With optB86b-vdW, we obtain for Be [P6_3/mmc] a volume of 8.0 Å3/atom. As measured, it has a volume of 8.11 Å³/atom (diffraction).
Calculations on Sn2GePb [P3m1] with SevenNet-0 (machine-learned potential) yield a formation enthalpy of 0.13 eV/atom.
With SevenNet-l3i5+D3(BJ) (machine-learned potential), we obtain for Mg4CdO5 [Immm] (at 8 GPa) (remark: without LO-TO splitting) an ω_max(Γ) of 654 1/cm.
Calculations on Cd2PI [R3m] with PBE0@PBE yield a computed bandgap of 1.49 eV.
Calculations on HfSi3O8 [P3m1] with GGA-PBEsol yield a harmonic mean of the directional hole effective masses of 1.623 m0.
Calculations on 27R-SiC [R3m] with PET-OMat-S (machine-learned potential) yield a volume of 10.5 Å3/atom. In experiments on SiC (R3m), the volume is 10.34 Å³/atom (27-layer polytype, diffraction).
Calculations on Fe6GaSn [P4/mmm] (+1.5% shear strain between [100] and [001]) with GGA-PBEsol yield a N(E) within ~0.2 eV of EF of 0.535 states/eV per atom, a spin polarisation of the electronic states near the Fermi level of -66.78 %, a max. atomic spin moment ms of 2.320 μ_B, a ΔE vs. the undeformed cell of 1.095 meV per atom and a shear stress σs of 1.885 GPa.
Calculations on AlNbMo2 [Fm-3m] with GGA-PBE yield a computed bandgap of 0.00 eV.
Calculations on GeBiSbTe4 [I-4m2] with GGA-PBE yield an a of 6.168 Å, a lattice parameter c of 12.26 Å, a density of 6.509 g/cc and an average nearest-neighbour interatomic distance of 3.030 Å.
With AM05, we obtain for NbWMo2Si8 [I-4m2] a volume of 13.5 Å3/atom.
With rev-vdW-DF2, we obtain for MnPSe3 [C2/m] (on the lattice of MnPTe3) an average nearest-neighbour interatomic distance of 2.343 Å and an average distance from the Se site to the atoms in its nearest-neighbour shell of 2.498 Å.
With r2SCAN+rVV10, we obtain for ZnSnO3 [R3m] (+2.4% biaxial strain in the (0001) plane) a volume of 12.0 Å3/atom.